{"formula": "fcc Ar", "sg": "Fm-3m", "case": "+1.6% biaxial strain in the (111) plane, other dimensions held", "xc": "r²SCAN+D3(BJ)", "energy relative to the unstrained cell [meV/atom]": 0.434, "mean in-plane stress, positive in tension [GPa]": 0.110}
{"formula": "RhAgPtAl5", "sg": "P3m1", "xc": "MS-PBEl", "volume [Å³/atom]": 15.9}
{"formula": "HfFeRhIn", "sg": "P4/nmm", "xc": "MACE-MPA-0 (machine-learned potential)", "energy relative to the F-43m order [meV/atom]": -12.60}
{"formula": "ordered GaTe0.25Se0.75", "sg": "Cm", "case": "+1.6% uniaxial strain along [010]", "xc": "PBEsol0", "calculated smallest direct gap [eV]": 1.963}
{"formula": "Rb2RuF6", "sg": "P-3m1", "xc": "DFT-PBEsol", "density of states within about 0.2 eV of the Fermi level [states/eV per atom]": 0.855, "spin polarisation near the Fermi level [%]": -100, "shear modulus (Hill average) [GPa]": 10.75, "Young's modulus (Hill average) [GPa]": 28.22, "elastic constant C11 [GPa]": 47.10, "elastic constant C12 [GPa]": 21.08}
{"formula": "Mg2RhCuO6", "sg": "R3", "case": "+2% uniaxial strain along [11-20]", "xc": "SevenNet-l3i5 (machine-learned potential)", "volume [Å³/atom]": 10.4}
{"formula": "Ru2IrCo3Ni2", "sg": "Pmmm", "case": "-0.75% biaxial strain in the (001) plane", "xc": "DFT-PBEsol", "lattice constant a [Å]": 3.548, "lattice constant b [Å]": 3.577, "lattice constant c [Å]": 7.269, "density [g/cm³]": 12.39, "mean distance to the nearest neighbour [Å]": 2.507, "shortest distance from Ni to its first shell of neighbours [Å]": 2.496}
{"formula": "Ni2Au3CuSn6", "sg": "P-31c", "xc": "DFT-PBEsol", "volume [Å³/atom]": 19.5}
{"formula": "ordered Mg0.2Zn0.8S0.2Se0.8", "sg": "I-4m2", "xc": "PET-OMat-S (machine-learned potential)", "shear modulus (Hill average) [GPa]": 24.96, "Young's modulus (Hill average) [GPa]": 65.07, "elastic constant C11 [GPa]": 95.94, "elastic constant C12 [GPa]": 24.63, "elastic constant C13 [GPa]": 44.51, "elastic constant C33 [GPa]": 77.63}
{"formula": "ZrMn6GaSi5", "sg": "P-6m2", "xc": "DFT-PBEsol", "volume [Å³/atom]": 12.6}
{"formula": "TaW4MoAs6", "sg": "P3m1", "xc": "hybrid DFT (HSE06)", "calculated band gap [eV]": 0.00}
{"formula": "PdSn5Sb4", "sg": "I4/mmm", "xc": "PET-OMat-S (machine-learned potential)", "lowest optical phonon at the zone centre (negative if imaginary) [cm⁻¹]": -29.32}
{"formula": "Ba3La6CoRu2", "sg": "P-31m", "xc": "DFT-PBEsol", "elastic constant C33 [GPa]": 28.36, "elastic constant C44 [GPa]": 7.23, "Poisson's ratio (Hill average)": 0.303, "longitudinal speed of sound in a polycrystal [km/s]": 2.472, "transverse speed of sound in a polycrystal [km/s]": 1.313, "elastic Debye temperature [K]": 132.9}
{"formula": "MnNi6Hg", "sg": "P-6m2", "xc": "PET-OMat-S (machine-learned potential)", "bulk modulus [GPa]": 160}
{"formula": "Ta2Ir", "sg": "I4/mmm", "case": "+2% uniaxial strain along [001]", "xc": "PET-MAD-S 1.6 (machine-learned potential)", "volume [Å³/atom]": 17.0}
{"formula": "Ti3NbCu3", "sg": "R3m", "xc": "SevenNet-0 (machine-learned potential)", "remark": "without LO-TO splitting", "top optical phonon [cm-1]": 246}
{"formula": "SrZnSi2O6", "sg": "R-3", "xc": "DFT (r2SCAN)", "mean electron mass [m_e]": 0.53}
{"formula": "6H-Ba4Ta2O9", "sg": "P6_3/m", "case": "-1.2% uniaxial strain along [1-100]", "xc": "DFT (r2SCAN)", "remark": "without LO-TO splitting", "top optical phonon [cm-1]": 807}
{"formula": "MgMnSe2", "sg": "P-4m2", "case": "at 3 GPa", "xc": "DFT-PBEsol", "lattice constant a [Å]": 4.105, "lattice constant c [Å]": 5.698, "density [g/cm³]": 4.101, "mean distance to the nearest neighbour [Å]": 2.486, "shortest distance from Mg to its first shell of neighbours [Å]": 2.524, "longest distance from Mg to its first shell of neighbours [Å]": 2.524}
{"formula": "TaAg6Al5", "sg": "Cmmm", "case": "on the lattice of TaRu6Al5", "xc": "DFT-PBEsol", "mean distance to the nearest neighbour [Å]": 2.522, "mean distance from the Ag site to its 14 nearest neighbours [Å]": 2.782}
{"formula": "alpha-CaF2", "xc": "DFT (r2SCAN)", "hole mass (harmonic mean over directions) [m_e]": 2.001}
{"formula": "FeNb2S6", "sg": "Cc", "xc": "HSE06+D3(BJ)", "net moment [μB/atom]": 0.00}
{"formula": "In4NAs3", "sg": "Pmm2", "case": "+1.5% biaxial strain in the (001) plane, other dimensions held", "xc": "DFT (r2SCAN)", "mean distance to the nearest neighbour [Å]": 2.434, "shortest distance from In to its first shell of neighbours [Å]": 2.213, "longest distance from In to its first shell of neighbours [Å]": 2.627}
{"formula": "LiBa2AgAs2", "sg": "P-6m2", "xc": "N12", "energy of formation [eV/atom]": -0.74}
{"formula": "Mg8SSe7", "sg": "P3m1", "xc": "DFT (r2SCAN)", "energy of formation [eV/atom]": -1.49}
{"formula": "cubic K3AlF6", "xc": "GW (G0W0@r²SCAN)", "calculated smallest direct gap [eV]": 10.57}
{"formula": "rock salt GaAs", "xc": "WC", "volume [Å³/atom]": 18.8, "experiment": "GaAs (F-43m): volume = 22.59 Å³/atom (diffraction)"}
{"formula": "LaFe2Zn2C", "sg": "P4/mmm", "case": "on the lattice of LaRu2Zn2C", "xc": "PET-OMat-S (machine-learned potential)", "shear modulus (Hill average) [GPa]": 46.62, "Young's modulus (Hill average) [GPa]": 113.2, "elastic constant C11 [GPa]": 113.1, "elastic constant C12 [GPa]": 19.34, "elastic constant C13 [GPa]": 48.13, "elastic constant C33 [GPa]": 157.7}
{"formula": "ordered Sn0.5Si0.5As", "sg": "I-42d", "xc": "DFT (r2SCAN)", "density of states within about 0.2 eV of the Fermi level [states/eV per atom]": 0.094}
{"formula": "CdSnO3", "sg": "R32", "case": "on the lattice of ZnSnO3", "xc": "DFT (r2SCAN)", "hole mass (harmonic mean over directions) [m_e]": 1.308}
{"formula": "HfNiPb", "sg": "Pnma", "xc": "PET-OMat-S (machine-learned potential)", "volume [Å³/atom]": 19.4}
{"formula": "ordered MoTaS2.5Te1.5", "sg": "P3m1", "xc": "rVV10", "energy of formation [eV/atom]": -0.71}